MgPbO2, 2D sheet, -1.5% in-plane biaxial strain
functional: PBE0@PBE
calculated Eg^dir: 5.061 eV

PdCoOTe (R3m), on the lattice of PdCoOSe
functional: PBEsol+U
mean density of states in a window of roughly ±0.2 eV centred on EF: 0.440 states/eV per atom
avg. Fermi velocity vF: 4.976 10⁵ m/s
DOS spin polarization near EF: -30.19 %
max. atomic spin moment ms: 2.199 μ_B

CdSn2GeO4 (Cm), at 2 GPa
functional: rev-vdW-DF2
mean atomic volume: 15.3 Å3/atom

Ba2ZrSnO6 (Fm-3m)
functional: PBE0@PBE
calculated VBM–CBM gap: 6.79 eV
measured: BaZr0.5Sn0.5O3 (alloy, Pm-3m): band gap 4.2 eV (UV-vis diffuse reflectance at room temperature)